{"formula": "Rb4Mg3MnF12", "sg": "R-3m", "xc": "PBE+U", "lattice constant a [Å]": 6.053, "lattice constant c [Å]": 29.68}
{"formula": "VMo2IrO8", "sg": "Imm2", "case": "at 10 GPa", "xc": "r²SCAN", "lattice constant a [Å]": 6.662, "lattice constant b [Å]": 6.618, "lattice constant c [Å]": 5.575, "density [g/cm³]": 7.608, "mean distance to the nearest neighbour [Å]": 1.899, "mean distance from the Mo site to its 6 nearest neighbours [Å]": 1.972}
{"formula": "TiSn2S3Se3", "sg": "P3m1", "xc": "r²SCAN+D3(BJ)", "lattice constant a [Å]": 3.655, "lattice constant c [Å]": 18.05, "density [g/cm³]": 4.915, "mean distance to the nearest neighbour [Å]": 2.581, "shortest distance from Ti to its first shell of neighbours [Å]": 2.573, "longest distance from Ti to its first shell of neighbours [Å]": 2.575}
{"formula": "Ga3AlN4", "sg": "Pmc21", "case": "+3% uniaxial strain along [100]", "xc": "GGA-PBE", "lattice constant a [Å]": 3.291, "lattice constant b [Å]": 10.96, "lattice constant c [Å]": 5.169, "density [g/cm³]": 5.205, "mean distance to the nearest neighbour [Å]": 1.942, "shortest distance from N to its first shell of neighbours [Å]": 1.901}
{"formula": "altaite (lead telluride)", "case": "under an applied pressure of 2 GPa", "xc": "GGA-PBEsol", "lattice constant a [Å]": 6.356, "density [g/cm³]": 8.661, "mean distance to the nearest neighbour [Å]": 3.178, "shortest distance from Pb to its first shell of neighbours [Å]": 3.178, "longest distance from Pb to its first shell of neighbours [Å]": 3.178, "change in volume [%]": -3.995, "experiment": "PbTe (Fm-3m) at ambient pressure: a = 6.454 Å (300 K); PbTe (cubic, Fm-3m) at ambient pressure: density 8219 kg/m³ (300 K)"}
{"formula": "KInSe2", "sg": "I-42d", "xc": "GGA-PBE", "lattice constant a [Å]": 7.570, "lattice constant c [Å]": 9.635, "density [g/cm³]": 3.751, "mean distance to the nearest neighbour [Å]": 2.794, "shortest distance from K to its first shell of neighbours [Å]": 3.303, "longest distance from K to its first shell of neighbours [Å]": 3.303}
{"formula": "FeCr2Se4", "sg": "C2/m", "case": "+1.5% biaxial strain parallel to (010)", "xc": "LDA", "lattice constant a [Å]": 12.29, "lattice constant b [Å]": 3.196, "lattice constant c [Å]": 5.997, "density [g/cm³]": 7.441, "mean distance to the nearest neighbour [Å]": 2.351, "shortest distance from Se to its first shell of neighbours [Å]": 2.332, "experiment": "unstrained FeCr2Se4 (monoclinic, NiAs-related, C2/m): density 5.71 g/cm³ (X-ray)"}
{"formula": "hexagonal Pd2Ge", "sg": "P-62m", "case": "+1.5% biaxial strain parallel to (0001)", "xc": "GGA-PBEsol", "lattice constant a [Å]": 6.803, "lattice constant c [Å]": 3.307, "density [g/cm³]": 10.73, "mean distance to the nearest neighbour [Å]": 2.536, "shortest distance from Ge to its first shell of neighbours [Å]": 2.488, "longest distance from Ge to its first shell of neighbours [Å]": 2.681, "experiment": "unstrained Pd2Ge (Fe2P type, P-62m): a = 6.712, c = 3.408 Å, density 10.69 g/cm³ (X-ray density)"}
{"formula": "Hf3SSe5", "sg": "P3m1", "xc": "PBE+D3(BJ)", "lattice constant a [Å]": 3.696, "lattice constant c [Å]": 18.08, "density [g/cm³]": 7.473, "mean distance to the nearest neighbour [Å]": 2.637, "shortest distance from Se to its first shell of neighbours [Å]": 2.662, "longest distance from Se to its first shell of neighbours [Å]": 2.677}
{"formula": "MgLa2Ge2", "sg": "P4/mbm", "case": "-2% uniaxial strain along [110]", "xc": "GGA-PBEsol", "lattice constant a [Å]": 7.446, "lattice constant c [Å]": 4.490, "density [g/cm³]": 5.970, "mean distance to the nearest neighbour [Å]": 2.839, "shortest distance from La to its first shell of neighbours [Å]": 3.075, "longest distance from La to its first shell of neighbours [Å]": 3.891, "experiment": "unstrained MgLa2Ge2 (P4/mbm): a = 7.591, c = 4.486 Å (powder X-ray diffraction)"}
{"formula": "RhCo2", "sg": "C2/m", "case": "uniaxial strain ε = -2% along [010]", "xc": "GGA-PBEsol", "lattice constant a [Å]": 13.16, "lattice constant b [Å]": 2.516, "lattice constant c [Å]": 4.399, "density [g/cm³]": 10.64, "mean distance to the nearest neighbour [Å]": 2.471, "shortest distance from Rh to its first shell of neighbours [Å]": 2.513}
{"formula": "YSc4N5", "sg": "Immm", "xc": "GGA-PBE", "lattice constant a [Å]": 3.243, "lattice constant b [Å]": 4.612, "lattice constant c [Å]": 16.26, "density [g/cm³]": 4.626, "mean distance to the nearest neighbour [Å]": 2.257}
{"formula": "Cr7Cd2Sn6", "sg": "P2/m", "xc": "GGA-PBE", "lattice constant a [Å]": 5.655, "lattice constant b [Å]": 4.470, "lattice constant c [Å]": 12.05, "β of the conventional cell [°]": 98.50}
{"formula": "ordered SnS0.5Se1.5", "sg": "P2/m", "xc": "PBE+D3(BJ)", "lattice constant a [Å]": 6.570, "lattice constant b [Å]": 3.800, "lattice constant c [Å]": 11.94, "density [g/cm³]": 5.641, "mean distance to the nearest neighbour [Å]": 2.683, "β of the conventional cell [°]": 90.08}
{"formula": "YScAlN3", "sg": "Amm2", "case": "at 12 GPa", "xc": "r²SCAN", "lattice constant a [Å]": 4.461, "lattice constant b [Å]": 4.485, "lattice constant c [Å]": 13.54, "density [g/cm³]": 4.975, "mean distance to the nearest neighbour [Å]": 2.113, "shortest distance from Al to its first shell of neighbours [Å]": 1.912}
{"formula": "CuPt-ordered In0.5Ga0.5Sb", "case": "under an applied pressure of 4 GPa", "xc": "GGA-PBEsol", "lattice constant a [Å]": 4.355, "lattice constant c [Å]": 21.44, "density [g/cm³]": 6.054, "mean distance to the nearest neighbour [Å]": 2.630, "shortest distance from Ga to its first shell of neighbours [Å]": 2.586, "longest distance from Ga to its first shell of neighbours [Å]": 2.634}
{"formula": "HfWTe8", "sg": "P422", "xc": "GGA-PBE", "lattice constant a [Å]": 6.582, "lattice constant c [Å]": 7.011, "density [g/cm³]": 7.561, "mean distance to the nearest neighbour [Å]": 2.865}
{"formula": "RbKAl2F8", "sg": "Cmmm", "xc": "GGA-PBEsol", "lattice constant a [Å]": 7.191, "lattice constant b [Å]": 7.191, "lattice constant c [Å]": 6.240, "density [g/cm³]": 3.402, "mean distance to the nearest neighbour [Å]": 1.979}
{"formula": "HfVSSe3", "sg": "P3m1", "xc": "PBE+D3(BJ)", "lattice constant a [Å]": 3.529, "lattice constant c [Å]": 23.36, "density [g/cm³]": 6.573, "mean distance to the nearest neighbour [Å]": 2.550}
{"formula": "K2NiF4-type strontium orthostannate", "sg": "I4/mmm", "case": "-1.6% biaxial strain parallel to (110)", "xc": "r²SCAN", "lattice constant a [Å]": 4.057, "lattice constant c [Å]": 12.45, "density [g/cm³]": 5.802, "mean distance to the nearest neighbour [Å]": 2.130, "shortest distance from Sn to its first shell of neighbours [Å]": 2.028, "longest distance from Sn to its first shell of neighbours [Å]": 2.046, "experiment": "unstrained Sr2SnO4 (K2MgF4 type, I4/mmm): a = 4.037, c = 12.53 Å"}
{"formula": "HfMoPb2S4", "sg": "P-6m2", "xc": "rev-vdW-DF2", "lattice constant a [Å]": 3.382, "lattice constant c [Å]": 18.20, "density [g/cm³]": 7.530, "mean distance to the nearest neighbour [Å]": 2.565, "shortest distance from Hf to its first shell of neighbours [Å]": 2.532, "longest distance from Hf to its first shell of neighbours [Å]": 2.532}
{"formula": "LuFe2O4", "sg": "C2/m", "xc": "GGA-PBE", "lattice constant a [Å]": 5.867, "lattice constant b [Å]": 3.433, "lattice constant c [Å]": 8.730, "density [g/cm³]": 6.829, "mean distance to the nearest neighbour [Å]": 2.000, "β of the conventional cell [°]": 104.1, "experiment": "a = 5.956, b = 3.437, c = 8.643 Å (synchrotron X-ray and neutron powder diffraction, on the paper's own axes)"}
{"formula": "Sc5In2N7", "sg": "Immm", "case": "uniaxial strain ε = -2.4% along [100]", "xc": "GGA-PBEsol", "lattice constant a [Å]": 3.134, "lattice constant b [Å]": 4.562, "lattice constant c [Å]": 22.41, "density [g/cm³]": 5.726, "mean distance to the nearest neighbour [Å]": 2.215, "shortest distance from Sc to its first shell of neighbours [Å]": 2.178}
{"formula": "AgCrHfS4", "sg": "P2/m", "case": "+1.6% uniaxial strain along [100]", "xc": "GGA-PBEsol", "lattice constant a [Å]": 6.102, "lattice constant b [Å]": 3.528, "lattice constant c [Å]": 6.311, "density [g/cm³]": 5.704, "mean distance to the nearest neighbour [Å]": 2.462, "shortest distance from Hf to its first shell of neighbours [Å]": 2.511}
{"formula": "TiSnSe4", "sg": "P3m1", "case": "under an applied pressure of 1.5 GPa", "xc": "PBE+D3(BJ)", "lattice constant a [Å]": 3.653, "lattice constant c [Å]": 11.65, "density [g/cm³]": 5.951, "mean distance to the nearest neighbour [Å]": 2.623, "mean distance from the Se site to its 3 nearest neighbours [Å]": 2.624}
{"formula": "CsSb2Se6", "sg": "Fd-3m", "case": "under an applied pressure of 3 GPa", "xc": "GGA-PBE", "lattice constant a [Å]": 13.21, "density [g/cm³]": 4.898, "mean distance to the nearest neighbour [Å]": 2.770, "shortest distance from Se to its first shell of neighbours [Å]": 2.655, "longest distance from Se to its first shell of neighbours [Å]": 2.655, "change in volume [%]": -8.145}
{"formula": "ZnPtF6", "sg": "R-3", "case": "uniaxial strain ε = -0.5% along [11-20]", "xc": "GGA-PBEsol", "lattice constant a [Å]": 4.983, "lattice constant c [Å]": 13.76, "density [g/cm³]": 6.323, "mean distance to the nearest neighbour [Å]": 1.952, "shortest distance from Zn to its first shell of neighbours [Å]": 2.021, "longest distance from Zn to its first shell of neighbours [Å]": 2.023, "experiment": "unstrained ZnPtF6 (LiSbF6 type, R-3): a = 4.98, c = 13.83 Å (powder), density 6.31 g/cm³ (powder)"}
{"formula": "orthorhombic magnesium silicon nitride", "sg": "Pna21", "case": "uniaxial strain ε = +1% along [100]", "xc": "GGA-PBE", "lattice constant a [Å]": 5.362, "lattice constant b [Å]": 6.467, "lattice constant c [Å]": 5.023, "density [g/cm³]": 3.066, "mean distance to the nearest neighbour [Å]": 1.837, "shortest distance from Mg to its first shell of neighbours [Å]": 2.084, "experiment": "MgSiN2 (Pna21): a = 5.271, b = 6.469, c = 4.984 Å (10 K, time-of-flight neutron powder diffraction, on the paper's own axes); unstrained MgSiN2 (Pna21): density 3140 kg/m³ (ceramic, 300 K)"}
{"formula": "WNb", "sg": "Pm-3m", "case": "under an applied pressure of 4 GPa", "xc": "GGA-PBE", "lattice constant a [Å]": 3.221, "density [g/cm³]": 13.75, "mean distance to the nearest neighbour [Å]": 2.790, "shortest distance from Nb to its first shell of neighbours [Å]": 2.790, "longest distance from Nb to its first shell of neighbours [Å]": 2.790, "change in volume [%]": -1.654}
{"formula": "Lu2InGaSe6", "sg": "P-6m2", "xc": "GGA-PBEsol", "lattice constant a [Å]": 4.338, "lattice constant c [Å]": 16.16, "density [g/cm³]": 6.356, "mean distance to the nearest neighbour [Å]": 2.644, "shortest distance from In to its first shell of neighbours [Å]": 2.505, "longest distance from In to its first shell of neighbours [Å]": 2.794}
{"formula": "B27 iron monoboride", "case": "+1.2% biaxial strain parallel to (001)", "xc": "GGA-PBE", "lattice constant a [Å]": 5.475, "lattice constant b [Å]": 2.982, "lattice constant c [Å]": 3.960, "density [g/cm³]": 6.849, "mean distance to the nearest neighbour [Å]": 1.965, "shortest distance from B to its first shell of neighbours [Å]": 1.802, "experiment": "FeB (Pnma): a = 5.505 Å (powder XRD, on the paper's own axes); unstrained FeB (Pnma): density 6.75 g/cm³"}
{"formula": "GeSb2Se4", "sg": "R-3m", "xc": "rVV10", "lattice constant a [Å]": 4.096, "lattice constant c [Å]": 37.59, "density [g/cm³]": 5.765, "mean distance to the nearest neighbour [Å]": 2.835}